In experiments on Fe0.625Ni0.375 (alloy), the saturation moment per atom is 1.914 μB (2 K, mean moment, mainly fcc). According to DFT (LDA), Fe5Ni3 (#229) has a net magnetization of 1.90 Bohr magnetons per atom.
When Fe0.25Co0.25Ni0.25Pd0.25 (alloy, Fm-3m) is measured, the saturation moment per atom is 1.458 μB (50 K, isothermal magnetization curve). According to DFT-PBE, FeCoPdNi (#25) has a net magnetization of 1.38 Bohr magnetons per atom.
According to DFT-PBEsol, corundum vanadium trioxide (#167) (-3% biaxial strain parallel to (10-10)) has a net magnetization of 0.42 Bohr magnetons per atom.
At the optB86b-vdW level, a freestanding sheet of CoPtBr4 shows a net magnetization of 0.51 Bohr magnetons per atom.